compound, symmetry, case, functional, remark, result, expt.
Ti3Cu4, I4/mmm, -, PET-OMat-S (machine-learned potential), without LO-TO splitting, highest-frequency Γ mode without LO–TO splitting 318 cm^-1, -
TaRuAs, No. 216, ε_biax = +3% in the (111) plane, PBEsol+DMFT, -, maximum dynamically screened moment of a d shell in the paramagnetic state 0.044 μ_B; maximum short-time (τ = 0) d-shell moment 1.459 μ_B, -
RuNi2Al3, No. 123, -, WC, -, DOS near EF (about ±0.2 eV) 0.376 states/eV per atom, -
KNa2LaI6, No. 146, ε_biax = +1% in the (0001) plane, DFT-HSE06, -, calculated minimum vertical band gap 4.614 eV, -
CsKIn2Pb2, P4mm, +1.12% shear strain between [100] and [001], DFT-r2SCAN, -, average nearest-neighbor distance ⟨dNN⟩ 3.311 Å; shortest In nearest-neighbour distance 3.098 Å; distance from In to its farthest first-shell neighbor 3.136 Å, -
Cs2AuInH6, No. 8, -, DFT-r2SCAN, -, "lowest optical-branch frequency at the BZ center (negative for an imaginary mode) 34.92 cm^-1; orientationally averaged electronic relative permittivity εr,∞ 3.057; isotropically averaged refractive index n(λ → ∞) 1.748", -
Mg4RhCu, P4/mmm, -, SevenNet-l3i5 (machine-learned potential), -, lowest optical-branch frequency at the BZ center (negative for an imaginary mode) 64.96 cm^-1, -
Zn4Pb2Se4TeS, No. 8, -, DFT-PBEsol, -, CBM effective mass 0.32 mₑ, -
TaIr2Cu, I4/mmm, -0.8% biaxial strain in the (001) plane, BLYP, -, DOS near EF (about ±0.2 eV) 0.550 states/eV per atom; ⟨vF⟩ 5.240 10⁵ m/s; total energy per atom referenced to zero strain 1.244 meV per atom; average in-plane stress (σxx + σyy)/2 (tensile > 0) -1.469 GPa, -
TiPtZnIn, No. 216, -, SCAN, -, DOS near EF (about ±0.2 eV) 0.497 states/eV per atom; ⟨vF⟩ 3.887 10⁵ m/s, -
Li3Ti3Ir3SnSi2, No. 44, -, DFT-PBEsol, -, Voigt–Reuss–Hill shear modulus 91.22 GPa; Hill-averaged Young's modulus 232.7 GPa; maximum zone-centre phonon frequency ω_max of the modelled cell 490.3 cm^-1; enthalpy of mixing ΔH_mix from the F-43m end members LiTiIrSn and LiTiIrSi 11.15 meV per atom; Poisson's ratio (Voigt–Reuss–Hill average) 0.275; longitudinal wave speed cL in a polycrystal 5.648 km/s, -
Zn4TeSe3, No. 215, -, DFT-PBEsol, -, formation enthalpy -0.58 eV atom⁻¹, -
V2PdN, No. 160, -, DFT-PBEsol, -, "orientationally averaged ρλ figure of merit 11.26 10⁻¹⁶ Ω m²; bulk resistivity × MFP, basal plane 9.757 10⁻¹⁶ Ω m²; (ρλ)_c 16.26 10⁻¹⁶ Ω m²; Poisson's ratio (Voigt–Reuss–Hill average) 0.309; longitudinal wave speed cL in a polycrystal 6.776 km/s; aggregate shear-wave velocity VS 3.559 km/s", -
Bi2Te2S, No. 12, -, DFT (LDA), -, calculated E_gap 0.26 eV, "Bi2Te2S (R-3m): band gap = 0.22 eV (polycrystal, from the Seebeck coefficient against temperature)"
YTeO, No. 64, -, DFT-HSE06, -, formation enthalpy -2.39 eV atom⁻¹, -
SrLaAg2Ge2, No. 164, -, DFT-r2SCAN, -, cell volume per atom 25.0 Å3/atom, -
HfNbNiSi3, No. 38, -, DFT-PBEsol, -, Debye temperature (elastic) 429.1 K, -
Sn2Pb3Se2Te3, No. 160, -, DFT-PBEsol, -, cell volume per atom 30.4 Å3/atom, -
BaMg2Cu2, No. 139, -, optB88-vdW, -, DOS near EF (about ±0.2 eV) 0.537 states/eV per atom, -
CoNiAl2, No. 123, -, RPA@PBEsol, doubtful: it includes the strain energy of another functional's geometry, formation enthalpy -0.54 eV atom⁻¹, -
Rb2PdF2IBr, Pm, -, DFT-PBEsol, -, Voigt–Reuss–Hill shear modulus 5.22 GPa; Hill-averaged Young's modulus 13.82 GPa; maximum zone-centre phonon frequency ω_max of the modelled cell 411.9 cm^-1; enthalpy of mixing ΔH_mix from the Pmm2 end members Rb2PdF2Br2 and Rb2PdF2I2 -1.342 meV per atom; Poisson's ratio (Voigt–Reuss–Hill average) 0.325; longitudinal wave speed cL in a polycrystal 2.139 km/s, -
ZnPbF6, No. 148, -, DFT (LDA), -, calculated E_gap 2.14 eV, -
rock-salt BP, -, -, DFT-HSE06, -, calculated E_gap 0.00 eV, "BP (F-43m): band gap = 2.2 eV (powder, optical spectroscopy)"
Ca2SeTe, R3m, -, AFQMC, -, cohesive energy (E_coh) 3.891 eV atom⁻¹, -